Sr3CdTiN4 [P4/nmm] by r2SCAN => mean atomic volume 17.8 Å^3/atom
Hf2NiP [P21/m] by r2SCAN => mean atomic volume 16.1 Å^3/atom
Gd2OsH6 [Fm-3m] by r2SCAN => mean atomic volume 10.6 Å^3/atom
Na3FeO4 [I-42m] by r2SCAN+U => mean atomic volume 13.7 Å^3/atom
AcPtGe2 [Cmcm] by r2SCAN => mean atomic volume 22.4 Å^3/atom
Pb2Ac2O7 [Fd-3m] by r2SCAN => mean atomic volume 16.1 Å^3/atom
Mg3GaN3 [R3m] by HSE06 => mean atomic volume 12.1 Å^3/atom
Cs3Na2Ni2F12 [Cm] by r2SCAN+U => mean atomic volume 16.6 Å^3/atom
Ba3FeO5 [Cm] by r2SCAN+U => mean atomic volume 18.0 Å^3/atom
lithium cyanide [Pnma] by PBE => mean atomic volume 18.3 Å^3/atom [experiment: volume 17.69 Å³/atom (diffraction)]
o-MoRuP, spin-restricted by r2SCAN => mean atomic volume 13.4 Å^3/atom
La4Cr3O6I6 [Pm] by r2SCAN+U => mean atomic volume 25.1 Å^3/atom
Sm2ZrN2S2 [R-3m] by r2SCAN+rVV10 => mean atomic volume 18.8 Å^3/atom
TiNiGe [R3m] by r2SCAN => mean atomic volume 14.4 Å^3/atom
TmAgSe2 [P212121] by r2SCAN => mean atomic volume 24.1 Å^3/atom
AcCdInO4 [Pnma] by r2SCAN => mean atomic volume 15.0 Å^3/atom
trirutile manganese antimonate by PBE+U => mean atomic volume 12.2 Å^3/atom [experiment: MnSb2O6 (P321): volume 11.73 Å³/atom (diffraction)]
MnVO3 [R-3] by r2SCAN => mean atomic volume 10.4 Å^3/atom
bismuth orthoborate [R-3c] by optB86b-vdW => mean atomic volume 13.1 Å^3/atom [experiment: BiBO3 (P21/c): volume 13.07 Å³/atom (diffraction)]
Lu3CuBS6Cl [P63mc] by r2SCANh => mean atomic volume 20.1 Å^3/atom
FeS [R3m] by r2SCAN => mean atomic volume 16.4 Å^3/atom [experiment: FeS (P-62c): volume 15.11 Å³/atom (diffraction)]
Rb4Co3F12 [C2/m] by r2SCAN+U => mean atomic volume 14.7 Å^3/atom
KMn2O3(OH) [P21/m] by r2SCAN+U+rVV10 => mean atomic volume 11.0 Å^3/atom
BaYFeO4 [Pnma] by r2SCAN+U => mean atomic volume 13.8 Å^3/atom [experiment: volume 13.70 Å³/atom (295 K, diffraction)]
Nb2PtC [P63/mmc] by r2SCAN => mean atomic volume 14.3 Å^3/atom
Ba3GeTeS4 [Pnma] by HSEsol => mean atomic volume 29.0 Å^3/atom
NaLiGeO3 [C2] by r2SCAN => mean atomic volume 12.5 Å^3/atom
Cs2MnFe2Se4 [Ibam] by r2SCAN => mean atomic volume 28.2 Å^3/atom
SrMgHgSn [F-43m] by r2SCAN => mean atomic volume 27.3 Å^3/atom
NaAl3P2Se2 [P-4m2] by r2SCANh => mean atomic volume 23.4 Å^3/atom
alpha-PbF2 [Pnma], no spin by r2SCAN+rVV10 => mean atomic volume 15.6 Å^3/atom [experiment: PbF2 (Pnma): volume 16.01 Å³/atom (diffraction)]
CsCuThTe3 [Pnma], spin-restricted by r2SCAN+rVV10 => mean atomic volume 34.5 Å^3/atom